DFT results

Q: What does PET-OMat-S (machine-learned potential) give for Nb7Ni (space group R-3m, no. 166) (uniaxial strain ∥ [11-20]: +1%)?
A: The cell volume per atom is 17.5 Å³/atom.

Task: estimate the Stillinger-Weber (force field) result for Hg3ZnS2Se2 (space group P3m1, no. 156) (uniaxial strain ∥ [1-100]: -0.5%).
Answer: cell volume per atom 25.1 Å³/atom

Task: estimate the DFT-r2SCAN result for zircon-type LaVO4.
Answer: cell volume per atom 15.2 Å³/atom
Experiment gives LaVO4 (P21/c) a volume of 13.91 Å³/atom (diffraction).

Q: What does PET-OMat-S (machine-learned potential) give for Ru5CuAl6 (space group Cmmm, no. 65)?
A: The cell volume per atom is 13.5 Å³/atom.

Task: estimate the SOGGA result for HfZrVN2 (space group Cm, no. 8).
Answer: cell volume per atom 12.4 Å³/atom

Q: What does DFT-PBEsol give for Cu3CS4 (space group I-42m, no. 121) (uniaxial strain ∥ [001]: -0.5%)?
A: The cell volume per atom is 14.9 Å³/atom.

Q: What does DFT-r2SCAN give for Mo4Nb (space group I4/m, no. 87)?
A: The cell volume per atom is 16.1 Å³/atom.

Q: What does DFT-r2SCAN give for CrRu2MgZn (space group Pmmn) (+2.25% biaxial strain in the (100) plane)?
A: The cell volume per atom is 14.4 Å³/atom.

Q: What does vdW-DF-cx give for Mg5SSe4 (space group Immm, no. 71)?
A: The cell volume per atom is 20.3 Å³/atom.

Q: What does r2SCAN+D3(BJ) give for C14H24Si2 (space group C2/m) (remark: doubtful: the cell isn't fully relaxed)?
A: The cell volume per atom is 9.5 Å³/atom.
Experiment gives it a volume of 10.27 Å³/atom (173 K, diffraction).

Task: estimate the DFT-PBEsol result for IrNiSi (space group P4/nmm).
Answer: cell volume per atom 12.2 Å³/atom

Task: estimate the OFR2 result for ScPt5Sb (space group P4/mmm, no. 123) (uniaxial strain ∥ [100]: +3.6%).
Answer: cell volume per atom 17.3 Å³/atom